DFT results

Ba1 In2 Te4 in Cccm by DFT (r2SCAN) -> mean atomic volume 39.0 Å³/atom
F2 O5 Si3 in Ama2 by DFT (r2SCAN) -> mean atomic volume 23.1 Å³/atom
Li2 O4 Si1 Zn1 in C222₁ by DFT (r2SCAN) -> mean atomic volume 10.6 Å³/atom
Ag1 Hg1 I1 S1 in Pmc2₁ by DFT (r2SCAN) -> mean atomic volume 30.2 Å³/atom; vs experiment: Ag1 Hg1 I1 S1 (Pmma): volume 29.06 Å³/atom (diffraction)
Cu1 O3 Sn1 in Cc by DFT (r2SCAN) -> mean atomic volume 11.2 Å³/atom
Be1 Si1 Zr1 in P6₃/mmc by DFT (r2SCAN) -> mean atomic volume 14.5 Å³/atom
Ba2 Bi1 O6 Tl1 in R-3 by DFT (r2SCAN) -> mean atomic volume 15.9 Å³/atom
Co2 In1 Np2 in P4/mbm by DFT (r2SCAN) -> mean atomic volume 19.4 Å³/atom